formula & symmetry & case & experiment & functional & result \\
\hline
Ni2CoGe6 & I4/mmm, tetragonal & ε_biax = +0.5% in the (001) plane & - & GGA-PBE & lattice strain perpendicular to the (001) planes -0.566 % \\
Fe2Si3 & P-4c2 & - & - & PET-OMAD-S (machine-learned potential) & volume 11.7 A^3/atom \\
ordered Al0.5Ga0.5N & R-3m, rhombohedral & - & - & GGA-PBE & theoretical band-gap energy 2.14 eV \\
RePbSe4 & P3m1, trigonal & 1.5 GPa & - & rev-vdW-DF2 & magnetization M 0.10 Bohr magnetons per atom \\
NiAs-type manganese telluride & - & ε_biax = +0.8% in the (0001) plane & unstrained MnTe (hexagonal, P63/mmc): density = 6 g/cm³ (298 K); unstrained MnTe (α, NiAs type, P63/mmc): a = 4.143 Å (293 K) & GGA-PBE & cell length a 4.133 Å; lattice constant c 6.401 Å; theoretical density 6.403 g cm⁻³; mean nearest-neighbor separation 2.873 Å; d_min(Te–first shell) 2.873 Å; largest Te–ligand distance in the first coordination shell 2.873 Å \\
SiO2 (silica) & Pna2_1, orthorhombic & - & SiO2 (P3221): volume = 12.56 Å³/atom (298 K, diffraction) & PET-MAD-S 1.6 (machine-learned potential) & volume 14.7 A^3/atom \\
Ni2CoCrB4 & Pm, monoclinic & - & - & GGA-PBE & cell length a 4.030 Å; length of lattice vector b 2.994 Å; lattice constant c 5.370 Å; theoretical density 6.960 g cm⁻³; mean nearest-neighbor separation 1.964 Å; conventional-cell β 90.91 ° \\
WMoS4 & P-6m2 & +3% biaxial strain in the (0001) plane & - & LDA & directional harmonic mean hole mass ⟨1/m_h*⟩⁻¹ 0.567 m_0 \\